Calculated properties

With PET-OMAD-S (machine-learned potential), we obtain for cubic LiCu2Si [Fm-3m] a bulk modulus K of 108 GPa.
With DFT (r2SCAN), we obtain for tetragonal ordered Mg0.5Hg0.5S [P-4m2] a bulk modulus K of 59 GPa.
With PET-OMAD-S (machine-learned potential), we obtain for hexagonal niobium diboride a bulk modulus K of 253 GPa.
Calculations on tetragonal Ir2RhPt [I4/mmm] with DFT-PBEsol yield a bulk modulus K of 340 GPa.
With DFT-PBEsol, we obtain for trigonal In2ScN3 [P-3m1] a bulk modulus K of 190 GPa.
With PET-OMat-S (machine-learned potential), we obtain for tetragonal Ti3NbN4 [P4/mmm] a bulk modulus K of 274 GPa.
With DFT-PBEsol, we obtain for rhombohedral RbTlO2 [R-3m] a bulk modulus K of 81 GPa.
With DFT-PBEsol, we obtain for tetragonal ordered Ga0.25Al0.75N [P-4m2] a bulk modulus K of 199 GPa.
Calculations on B3N2P [Imm2] with DFT-PBEsol yield a bulk modulus K of 272 GPa.
Calculations on cubic NbMo [Pm-3m] with DFT-PBEsol yield a bulk modulus K of 234 GPa.
Experiment gives KHF2 (I4/mcm) a bulk modulus of 25.1 GPa (powder). Calculations on α-KHF2 [I4/mcm] with DFT-PBEsol yield a bulk modulus K of 29 GPa.
Calculations on NaNCO [R3m] (+2% biaxial strain in the (0001) plane) with DFT-PBEsol yield a bulk modulus K of 23 GPa.
With DFT (r2SCAN), we obtain for tetragonal ordered Ti0.5Hf0.5C [I41/amd] a bulk modulus K of 249 GPa.
In experiments on ScSb (Fm-3m), the bulk modulus is 58 GPa. Calculations on rock-salt ScSb [Fm-3m] with DFT-PBE yield a bulk modulus K of 66 GPa.
Measurements on KZnF3 (Pm-3m) find a bulk modulus of 80 GPa (adiabatic). Calculations on cubic perovskite potassium zinc trifluoride with DFT-PBE yield a bulk modulus K of 71 GPa.
Calculations on trigonal TiNbC [P3m1] with PET-OMat-S (machine-learned potential) (remark: doubtful: the cell is unstable against strain in DFT) yield a bulk modulus K of 166 GPa.